Benchmark for Tl2SnAs2Se6 (P-3)

### Band gap
| source | value | notes |
|---|---|---|
| vdW-DF3-opt2 | 0.47 eV | calculated |
| rev-vdW-DF2 | 0.48 eV | calculated |
| G0W0@r2SCAN | 1.13 eV | calculated |
| HSE06 | 1.13 eV | calculated |
| r2SCAN+rVV10 | 0.80 eV | calculated |
| HSE06 with spin-orbit coupling | 1.10 eV | calculated |
| experiment | 1.08 eV | powder, diffuse reflectance |